{"formula": "TaNbSi3C5", "sg": "P3m1", "case": "W substituting for Ta, 1 in 4", "xc": "r2SCAN+SOC", "D(E) averaged from about 0.4 eV below to about 0.4 eV above EF [states/eV per atom]": 0.319}
{"formula": "TiMo₂Ga₂(100) slab", "sg": "P4/mbm", "case": "16.7 Å slab", "xc": "LDA", "D(E) averaged from about 0.2 eV below to about 0.2 eV above EF [states/eV per atom]": 0.673}
{"formula": "Zr₄BN₂", "sg": "Cmcm", "case": "C_N, substituted fraction x = 1/12", "xc": "PBEsol", "D(E) averaged from about 0.4 eV below to about 0.4 eV above EF [states/eV per atom]": 0.456}
{"formula": "CoNiInSb", "sg": "P21", "case": "(100) surface, 14.6 Å film", "xc": "r²SCAN", "average nearest-neighbour interatomic distance [Å]": 2.538, "geometric slab thickness excluding atomic radii [Å]": 14.11, "min. internuclear distance [Å]": 2.469}
{"formula": "Au₄In₂Sb(11-20) slab", "sg": "R-3m", "case": "3.6 Å slab", "xc": "r²SCAN", "D(E) averaged from about 0.2 eV below to about 0.2 eV above EF [states/eV per atom]": 0.460}
{"formula": "ScNbSi(100) slab", "sg": "P4/nmm", "case": "7.7 Å slab", "xc": "r²SCAN", "D(E) averaged from about 0.2 eV below to about 0.2 eV above EF [states/eV per atom]": 1.075}
{"formula": "Sc₇Hf₂", "sg": "P-31m", "xc": "PBEsol", "D(E) averaged from about 0.4 eV below to about 0.4 eV above EF [states/eV per atom]": 1.535, "GH [GPa]": 29.28, "isotropic Young's modulus in the Voigt–Reuss–Hill (VRH) scheme [GPa]": 76.11, "C11 [GPa]": 112.8, "C12 [GPa]": 43.80, "C13 [GPa]": 35.75}
{"formula": "ScInW₂O₈", "sg": "P-3m1", "xc": "LDA", "E_form [eV atom⁻¹]": -2.6}
{"formula": "Cd₂HgTe₃", "case": "thin (100)-oriented layer, ~14 Å thick ({11-20} of the parent hexagonal lattice), outermost Te replaced by Se", "xc": "HLE16", "ionization potential (IP) [eV]": 6.8}
{"formula": "KHfO3", "sg": "C2/c", "case": "(110) surface, 7.7 Å film", "xc": "HSE06", "electron affinity χ [eV]": 0.9}
{"formula": "TlP₅ (thallium pentaphosphide)", "sg": "Pmc2₁", "case": "S_P (site 4 of 8), substituted fraction x = 1/20", "xc": "PBEsol", "energy of substitution [eV]": 0.1}
{"formula": "Ba2SrAu3Zn6Ga3", "sg": "Fmm2", "xc": "r2SCAN+D4", "average volume per atom [Å³/atom]": 21}
{"formula": "Mn₃Fe₃Co₅Si₅", "sg": "R3m", "xc": "PBEsol", "magnetic moment [μB/atom]": 0.9}
{"formula": "CuAl₄", "sg": "R-3m", "xc": "PET-OMAD-S (machine-learned potential)", "lowest ω_opt(Γ) (< 0 if imaginary) [cm-1]": 80.57}
{"formula": "YZr₃C₂S₂", "sg": "P3m1", "case": "Si_C (next to 6 Zr), substituted fraction x = 1/8", "xc": "HSE06", "D(E) averaged from about 0.4 eV below to about 0.4 eV above EF [states/eV per atom]": 0.266}
{"formula": "RuRhZnSn", "sg": "F-43m", "case": "(110) surface, 4.4 Å film", "xc": "r²SCAN", "D(E) averaged from about 0.2 eV below to about 0.2 eV above EF [states/eV per atom]": 1.231}
{"formula": "Cd₃Mg₂S₄Se", "sg": "Imm2", "xc": "PBEsol", "average volume per atom [Å³/atom]": 19}
{"formula": "Zr₂SnSiTe₂", "sg": "P-4m2", "case": "Hf_Zr, substituted fraction x = 1/8", "xc": "SG4", "energy of substitution [eV]": 0.4}
{"formula": "Zr3SSe4Te", "sg": "P3m1", "xc": "r2SCAN+D3(BJ)", "unit cell dimension a [Å]": 3.796, "unit-cell edge length c [Å]": 18.71}
{"formula": "BaPtIn₃(100) slab", "sg": "P4/nmm", "case": "9.6 Å slab", "xc": "HSE12s", "remark": "doubtful: it includes the strain energy of another functional's geometry", "surface energy [J m-2]": 0.7}
{"formula": "Pt3Pd4Au", "sg": "C2/m", "case": "neutral Pd vacancy (next to 3 Au, 4 Pd and 5 Pt), 32-atom cell", "xc": "HISS", "D(E) averaged from about 0.4 eV below to about 0.4 eV above EF [states/eV per atom]": 0.897}
{"formula": "KAuTe", "sg": "P6₃/mmc", "xc": "r²SCAN", "E_form [eV atom⁻¹]": -0.8}
{"formula": "Fe5Rh", "sg": "C2/m", "case": "(100) surface, 17.2 Å film", "xc": "MGGAC", "D(E) averaged from about 0.2 eV below to about 0.2 eV above EF [states/eV per atom]": 0.520, "DOS spin polarization near EF [%]": -54.88, "maximum local spin moment [μ_B]": 3.260}
{"formula": "Cr (chromium metal)", "sg": "Im-3m", "case": "(311) facet, 6.4 Å slab", "experimental value": "bulk Cr (bcc, Im-3m): band gap 0 eV (a metal, no gap)", "xc": "MS1", "calculated energy gap [eV]": 0.0}
{"formula": "vacancy-ordered double perovskite rubidium hexabromostannate", "experimental value": "a = 10.577 Å (single crystal, 101 K, single-crystal X-ray diffraction)", "xc": "PBEsol", "unit cell dimension a [Å]": 10.63, "density [g/cm³]": 4.256, "average nearest-neighbour interatomic distance [Å]": 2.870, "Rb–neighbour distance averaged over the 12 closest atoms [Å]": 3.757}
{"formula": "Mg₂Cd₂S₃Se", "sg": "R3m", "case": "Hg_Cd (next to 1 S and 3 Se), substituted fraction x = 1/8", "xc": "DD-RSH-CAM", "calculated largest energy gap near the Fermi level [eV]": 2.701, "calculated HOMO-LUMO energy gap ΔEHL [eV]": 2.701}
{"formula": "SrSnP₂O₈", "sg": "C2/m", "xc": "HSE06", "unit cell dimension a [Å]": 8.157, "unit cell dimension b [Å]": 5.254, "unit-cell edge length c [Å]": 7.564}
{"formula": "Sc2RhZn", "sg": "Fm-3m", "xc": "PBEsol", "compression modulus [GPa]": 115}
{"formula": "Hf₃Se₂", "sg": "I4/mmm", "xc": "rVV10", "remark": "without LO-TO splitting", "top zone-centre optical mode [cm-1]": 185}
{"formula": "La₃Au₂Ag₃", "sg": "P-62m", "case": "Au_Ag⁰, 24-atom simulation cell, with respect to the elemental phases", "xc": "SevenNet-0 (machine-learned potential)", "ΔEf [eV]": -0.8}
{"formula": "Y₃Co₂", "case": "thin (0001)-oriented layer, ~12 Å thick, outermost Y replaced by La", "xc": "HSE06", "workfunction [eV]": 2.1}
{"formula": "Hg₂SiTe₄(101) slab", "sg": "I-42m", "case": "16.7 Å slab", "xc": "HSE06", "calculated energy gap [eV]": 1.7}